First-principles data

| Crystal | Space group | Theory | Remark | Result | measured |
|---|---|---|---|---|---|
| monoclinic Ga(NH2)F2 | C2/m, no. 12 | HSE06+D3 | - | theoretical least direct gap 6.71 eV; density 3.26 g/cm³; energy above competing phases 38 meV/atom | - |
| trigonal HoCuS2 | P3m1, no. 156 | hybrid DFT (HSE06) | 4f levels left out | theoretical least direct gap 3.00 eV | - |
| rhombohedral TlSnCl3 (thallium trichlorostannate) | R3c, no. 161 | hybrid DFT (HSE06) | - | theoretical least direct gap 2.68 eV | - |
| trigonal WMoSeS3 | P3m1, no. 156 | hybrid DFT (HSE06) | - | theoretical least direct gap 2.02 eV | - |
| orthorhombic Ba2Ge | Pnma, no. 62 | hybrid DFT (HSE06) | - | theoretical least direct gap 0.30 eV | - |
| tetragonal Cs2SnTe5 | I4/mcm, no. 140 | hybrid DFT (HSE06) | - | theoretical least direct gap 1.27 eV | - |
| tetragonal CaPbS2 | I4_1/amd, no. 141 | hybrid DFT (HSE06) | - | theoretical least direct gap 2.00 eV | - |
| BaEr2Si3O10 | P21/m | hybrid DFT (HSE06) | 4f levels left out | theoretical least direct gap 6.64 eV | - |
| monoclinic Cu2SiSe3 | Cc, no. 9 | hybrid DFT (HSE06) | - | theoretical least direct gap 1.49 eV; density 5.15 g/cm³; energy above competing phases -20 meV/atom | density = 5.237 g/cm³ (β, monoclinic, X-ray density) |
| karrooite (magnesium dititanate) | Cmcm, no. 63 | hybrid DFT (HSE06) | - | theoretical least direct gap 4.54 eV | band gap = 3.6 eV (298 K) |
| orthorhombic CaZrO3 | Pnma | hybrid DFT (HSE06) | - | theoretical least direct gap 5.64 eV | - |
| rhombohedral AuInO2 | R-3m, no. 166 | hybrid DFT (HSE06) | - | theoretical least direct gap 2.43 eV | - |
| TlPb2Ta3O10 | P4/mmm | hybrid DFT (HSE06) | - | theoretical least direct gap 4.15 eV; density 9.20 g/cm³; energy above competing phases 51 meV/atom | - |
| triclinic BiHB2O5 | P1, no. 1 | DFT (r2SCAN) | - | theoretical least direct gap 4.58 eV | - |
| rhombohedral BaSrNI | R-3m, no. 166 | hybrid DFT (HSE06) | - | theoretical least direct gap 1.96 eV | - |
| orthorhombic PbHfO3 (lead hafnium oxide) | Amm2, no. 38 | hybrid DFT (HSE06) | - | theoretical least direct gap 3.99 eV; density 10.02 g/cm³ | PbHfO3 (perovskite, Pbam): band gap = 3.4 eV (optical measurement) |